{"compound": "CdNi2O4 (cadmium nickel oxide)", "space_group": "No. 227", "system": "no spin", "method": "DFT (PBEsol)", "volume [Å³/atom]": 11}
{"compound": "Mn-Co-Ni compound Mn2CoNi", "space_group": "No. 47", "system": "at 12 GPa", "method": "PW91", "calculated band gap [eV]": 0.0}
{"compound": "InGaTe2", "system": "sheet", "method": "PET-OMat-S (machine-learned potential)", "mean in-plane Young's modulus of the sheet [N/m]": 43.70}
{"compound": "fcc Cu", "method": "ADP (force field)", "longitudinal speed of sound in a polycrystal [km/s]": 4.773, "transverse speed of sound in a polycrystal [km/s]": 2.315, "elastic Debye temperature [K]": 340.1, "measured": "longitudinal speed of sound 5010 m/s (298 K, rolled), transverse speed of sound 2325 m/s (293 K), Debye temperature 344 K (fcc)"}
{"compound": "double perovskite CoIrO6Sr2", "space_group": "No. 87", "method": "PET-OMat-S (machine-learned potential)", "elastic constant C11 [GPa]": 190.7, "elastic constant C12 [GPa]": 61.09, "elastic constant C13 [GPa]": 103.9, "elastic constant C33 [GPa]": 169.0, "elastic constant C44 [GPa]": -30.79}
{"compound": "MgCr4S8 (magnesium chromium sulfide)", "space_group": "No. 160", "method": "DFT (PBE)", "calculated band gap [eV]": 0.0}
{"compound": "InSbTe3", "system": "atomically thin sheet", "method": "HSE06@PBE", "remark": "doubtful", "ionization energy [eV]": 5.1}
{"compound": "W-Mo compound W2Mo", "space_group": "No. 69", "method": "PET-MAD-S 1.6 (machine-learned potential)", "volume [Å³/atom]": 16}
{"compound": "TiTaO4 (titanium tantalum oxide)", "space_group": "No. 113", "system": "-2.25% biaxial strain in the (001) plane", "method": "DFT (PBEsol)", "volume [Å³/atom]": 11}
{"compound": "RbBe3NiF9 (rubidium beryllium nickel fluoride)", "space_group": "No. 188", "method": "PBE+U", "lattice constant a [Å]": 6.745, "lattice constant c [Å]": 9.743}
{"compound": "Al2PAs", "space_group": "P3m1", "system": "+2% biaxial strain in the (0001) plane", "method": "DFT (PBE)", "volume [Å³/atom]": 23}
{"compound": "WAs2 (tungsten arsenide)", "space_group": "No. 12", "system": "-2.4% biaxial strain in the (010) plane, other dimensions held", "method": "DFT (PBE)", "mean distance to the nearest neighbour [Å]": 2.518, "shortest distance from As to its first shell of neighbours [Å]": 2.399, "longest distance from As to its first shell of neighbours [Å]": 2.942}
{"compound": "Ag-Zn compound AgZn", "space_group": "No. 123", "method": "LDA+SOC", "density of states within about 0.2 eV of the Fermi level [states/eV per atom]": 0.240, "mean Fermi velocity [10⁵ m/s]": 14.34}
{"compound": "N8Si3Zr3", "space_group": "No. 146", "method": "DFT (PBEsol)", "hole mass (harmonic mean over directions) [m_e]": 1.492}
{"compound": "GaP6Sb", "space_group": "No. 160", "system": "+1% biaxial strain in the (0001) plane", "method": "DFT (PBEsol)", "volume [Å³/atom]": 19}
{"compound": "InO3P", "space_group": "No. 155", "method": "DFT (PBE)", "hole mass (harmonic mean over directions) [m_e]": 1.180}
{"compound": "Pd-Pb compound PdPb2", "space_group": "No. 140", "method": "PET-OMat-S (machine-learned potential)", "volume [Å³/atom]": 24, "measured": "volume 22.95 Å³/atom (diffraction)"}
{"compound": "Mg2N5P3Si4Zn2", "space_group": "No. 1", "method": "HSE06 hybrid DFT", "calculated smallest direct gap [eV]": 2.817}
{"compound": "CaFe2PAs", "space_group": "I4mm", "system": "-3% uniaxial strain along [100], other dimensions held", "method": "DFT (PBEsol)", "calculated band gap [eV]": 0.0}
{"compound": "CdZnTe2", "space_group": "P3m1", "system": "+0.8% biaxial strain in the (0001) plane", "method": "MACE-MPA-0+D3(BJ) (machine-learned potential)", "volume [Å³/atom]": 32}
{"compound": "WTiRu2O8 (tungsten titanium ruthenium oxide)", "space_group": "No. 10", "system": "+0.75% uniaxial strain along [001]", "method": "r2SCAN meta-GGA", "calculated band gap [eV]": 0.0}
{"compound": "InTe (indium telluride)", "space_group": "No. 194", "method": "PET-MAD-S 1.6+D3(BJ) (machine-learned potential)", "lowest optical phonon at the zone centre (negative if imaginary) [cm⁻¹]": 16.17}
{"compound": "cubic O3PbTi", "system": "at 5 GPa", "method": "MACE-MPA-0+D3(BJ) (machine-learned potential)", "volume [Å³/atom]": 12, "measured": "O3PbTi (P4mm) at ambient pressure: volume 12.62 Å³/atom (298 K, diffraction)"}
{"compound": "Pd-Cu compound Pd2Cu3", "space_group": "No. 123", "system": "+3.38% shear strain between [110] and [001]", "method": "DFT-LDA", "mean distance to the nearest neighbour [Å]": 2.468, "shortest distance from Pd to its first shell of neighbours [Å]": 2.499, "longest distance from Pd to its first shell of neighbours [Å]": 2.939}